crystal & symmetry & case & theory & remark & calculated band gap [eV] & experiment \\
\hline
HgSbSeS₂ & - & two-dimensional crystal, in-plane strain: +3.2%, biaxial & HSE06@PBE & - & 2.09 & - \\
Au4PbSnP4 & Amm2 & - & PBE & - & 0.00 & - \\
CsLuS₂O₈ & C2/m & - & PBE+D3 & - & 5.62 & - \\
Al6PAs3Sb2 & Pmm2 & - & PBE & - & 0.85 & - \\
wolframite-type ScTaO4 & P2/c & - & PBE & - & 4.07 & - \\
BaMg₂Sb₂ & P-3m1 & - & HSE06@PBE & - & 1.39 & - \\
AlIn₃P₄ & P-43m & [110] axis strained uniaxially by -1% & GW (G0W0 from PBEsol) & - & 1.79 & AlIn3P4 (alloy, P63mc): band gap = 2.05 eV (nanostructure, 300 K, cathodoluminescence) \\
SnGeO4 & Pmn21 & -2.4% biaxial strain in the (001) plane, other dimensions held & PBEsol & - & 0.97 & - \\
Ba3HfTi2O9 & P4/mmm & at 6 GPa & LDA & - & 1.78 & - \\
cristobalite-type AlPO₄ & I-4 & constrained to the AlAsO₄ lattice & GLLB-SC & - & 10.15 & unstrained AlPO4 (phase not stated): optical gap = 8.1 eV \\
Mo₃WS₈ & Pmm2 & - & GFN1-xTB (tight binding) & doubtful: it relaxed to a cell whose proportions differ from the given one's by over 8% & 1.03 & - \\
Al4GaP7N12 & P3m1 & - & r2SCAN & - & 0.00 & - \\
rock-salt PbTe & Fm-3m & +2.4% biaxial strain in the (111) plane & GW (G0W0 from PBE) & - & 0.57 & unstrained PbTe (rock salt, Fm-3m): band gap = 0.32 eV (300 K) \\
Sn3S4Se2 & P-3m1 & P-3m1 order with 33% unlike pairs & PBE0@PBE & - & 2.18 & - \\
InGa₂P₃ & P3m1 & (0001) biaxial strain, ε = +1.5% & PBEsol+D3(BJ) & - & 0.96 & - \\
ZrWSn₂Se₄S₄ & C2/m & (100) biaxial strain, ε = +0.75% & LDA & - & 0.00 & - \\
ScAlN₂ & R3m & (10-10) biaxial strain, ε = +0.75% & PBEsol & - & 2.91 & - \\
MgAlCH & P4/mmm & [110] axis strained uniaxially by -1.5% & PBE+D3 & - & 0.00 & - \\
Zn₂SSe & P3m1 & pressurized to 2 GPa & PBE+D3 & - & 1.64 & - \\
InScAl₂N₄ & P3m1 & - & PBE & - & 1.60 & - \\
RuPt & R-3m & +0.5% biaxial strain in the (0001) plane & r2SCAN & - & 0.00 & - \\
H₂NiSO₅ & C2/c & [001] axis strained uniaxially by +2% & HSE06 & - & 5.22 & - \\
Pb3SnNb2O9 & P4/mmm & on the lattice of Pb3SnTi2O9 & r2SCAN & - & 0.00 & - \\
HfO₂ & P4₂/nmc & (001) biaxial strain, ε = -3.6% & GW (G0W0 from PBE) & - & 5.95 & unstrained HfO2 (amorphous): band gap = 5.7 eV (electron energy loss spectroscopy) \\